[r2SCAN] orthorhombic LiScTe₂ [Pmma, No. 51]: volume = 26 Å³/atom
[SevenNet-l3i5 (machine-learned potential)] monoclinic Al₅Cu₂NiRh₂ [Cm, No. 8]: lowest optical phonon at the zone centre (negative if imaginary) = 100.5 cm⁻¹
[HSE06+D3(BJ)] monoclinic C₂₂H₁₈N₂O₂S₄ [P2₁/c, No. 14]: theoretical smallest direct gap = 2.153 eV
[HSE06] orthorhombic NbTa₆W₅ [Immm, No. 71], -1.5% biaxial strain in the (001) plane, other dimensions held: theoretical band gap = 0.0 eV
[r2SCAN] cubic Mn₇Si [Fm-3m, No. 225]: density = 6.036 g/cm³, mean distance to the nearest neighbour = 2.717 Å, lattice constant a = 7.686 Å, mean distance from the Si site to its 12 nearest neighbours = 2.717 Å
[r2SCAN] orthorhombic Mg₈SeTe₇ [Fmm2, No. 42], +1.5% biaxial strain in the (100) plane, other dimensions held: electron effective mass = 0.20 m_e
[PBEsol] monoclinic Ge₃Mo₄SiZr₄ [Pm, No. 6]: volume = 17 Å³/atom
[r2SCAN] pyrite-type O₂Pb [Pa-3, No. 205], -0.5% biaxial strain in the (001) plane: density = 10.26 g/cm³, mean distance to the nearest neighbour = 2.187 Å, shortest distance from Pb to its first shell of neighbours = 2.187 Å, longest distance from Pb to its first shell of neighbours = 2.199 Å, strain normal to the (001) plane = 0.545 % [measured: unstrained O2Pb (plattnerite, P42/mnm): density = 9.64 g/cm³]
[AM05] tetragonal Cr₅Ir [P4/mmm, No. 123] (remark: doubtful: the smearing may have much effect on the result): largest spin moment on one atom = 0.002 μB
[r2SCAN] tetragonal O₆SeY₂ [I-42m, No. 121], -3% biaxial strain in the (110) plane, other dimensions held: mean distance to the nearest neighbour = 1.891 Å, shortest distance from Y to its first shell of neighbours = 2.221 Å, longest distance from Y to its first shell of neighbours = 2.238 Å
[PET-OMat-S (machine-learned potential)] rhombohedral AgAl₂CuPd₄ [R-3m, No. 166]: elastic constant C11 = 208.2 GPa, elastic constant C12 = 132.3 GPa, elastic constant C13 = 111.2 GPa, elastic constant C33 = 184.2 GPa, elastic constant C44 = 17.55 GPa
[r2SCAN] rhombohedral AsMo₃P₂ [R32, No. 155], R32 order with 42% unlike pairs: theoretical band gap = 0.0 eV
[SCAN] monoclinic B₂K₄LiNaP₄ [Cm, No. 8]: onset of strong absorption (10 per μm) = 2.669 eV, reflectance at 589 nm = 20.15 %, refractive index at 589 nm = 2.629, extinction coefficient at 589 nm = 0.000, refractive index at 193 nm = 1.696, extinction coefficient at 193 nm = 1.209
[N12] tetragonal Pb₄S₃Se₂Sn [I4/mmm, No. 139], +2% uniaxial strain along [110], other dimensions held: theoretical smallest direct gap = 0.317 eV
[rev-vdW-DF2] WSSe [P-6m2], P-6m2 order with 7% unlike pairs: energy relative to the P3m1 order = 0.860 meV/atom
[r2SCAN] orthorhombic Al₂Ge₂InPtSr₃ [Amm2, No. 38]: density = 6.021 g/cm³, mean distance to the nearest neighbour = 2.903 Å, lattice constant a = 4.541 Å, lattice constant b = 12.54 Å, lattice constant c = 7.479 Å, mean distance from the Ge site to its 9 nearest neighbours = 3.083 Å
[SevenNet-0+D3(BJ) (machine-learned potential)] M-O₄TaY [C2/c, No. 15]: formation energy = -3.3 eV/atom [measured: formation enthalpy = -2067 kJ/mol (powder, 298 K, oxide melt solution calorimetry)]
[WC] trigonal NbTaZr [P3m1, No. 156], -3.6% biaxial strain in the (0001) plane, other dimensions held: reflectance at 589 nm = 62.26 %, refractive index at 589 nm = 2.176, extinction coefficient at 589 nm = 3.603, refractive index at 193 nm = 1.022, extinction coefficient at 193 nm = 2.914
[optB88-vdW] tetragonal CuF₄Sr [I4₁/a, No. 88]: largest spin moment on one atom = 0.677 μB
[rVV10] monoclinic C₂F₂O₄Xe [C2/m, No. 12], at 3 GPa: volume = 14 Å³/atom
[MS1] Ir8Ge [I4/mmm] (remark: doubtful: it includes the strain energy of another functional's geometry): formation energy = 0.1 eV/atom
[rev-vdW-DF2] rhombohedral Se₃Sr₄ [R-3m, No. 166]: lowest optical phonon at the zone centre (negative if imaginary) = 44.45 cm⁻¹
[r2SCAN] monoclinic Ag₂InNi₃ [C2, No. 5], at 5 GPa: density of states within about 0.2 eV of the Fermi level = 0.735 states/eV per atom
[PBEsol] Zr4TiZn5 [P4/mmm]: volume = 17 Å³/atom
[r2SCAN] rhombohedral Ge₅Sn₂Te₇ [R-3m, No. 166], +1% uniaxial strain along [0001]: mean transverse strain = -0.246 %
[SCAN] Li2MoF6 [P312]: magnetic moment = 0.2 μB/atom
[r2SCAN] orthorhombic Mo₂Nb₃Ru [Cmmm, No. 65], -1.5% biaxial strain in the (001) plane: density of states within about 0.4 eV of the Fermi level = 0.532 states/eV per atom, energy relative to the unstrained cell = 11.80 meV/atom, mean in-plane stress, positive in tension = -7.439 GPa
[WC] antiperovskite Co₄N, at 4 GPa: density of states within about 0.2 eV of the Fermi level = 1.330 states/eV per atom, spin polarisation near the Fermi level = -78.73 %, largest spin moment on one atom = 1.898 μB [measured: Co4N (Pm-3m): ordered moment = 1.43 μB (film, for Co, 300 K, XMCD)]
[r²SCAN+D3(BJ)] monoclinic As₆S₂Te₇ [C2/m, No. 12]: density = 5.846 g/cm³, mean distance to the nearest neighbour = 2.647 Å, lattice constant a = 19.94 Å, lattice constant b = 3.965 Å, lattice constant c = 13.21 Å, β of the conventional cell = 130.1 °
[r2SCAN] tetragonal InNbPt₂ [P4/mmm, No. 123]: density = 14.65 g/cm³, mean distance to the nearest neighbour = 2.843 Å, lattice constant a = 2.912 Å, lattice constant c = 7.991 Å, mean distance from the In site to its 12 nearest neighbours = 2.916 Å
[HSE06] trigonal Cd₂PbSe₂Te [P3m1, No. 156], on the lattice of PbSn2Se2Te: theoretical smallest direct gap = 0.880 eV
[r²SCAN+rVV10] tetragonal AgCu₅Mo₂Ti₂ [P4mm, No. 99]: density of states within about 0.2 eV of the Fermi level = 0.432 states/eV per atom, spin polarisation near the Fermi level = 3.96 %, largest spin moment on one atom = 0.333 μB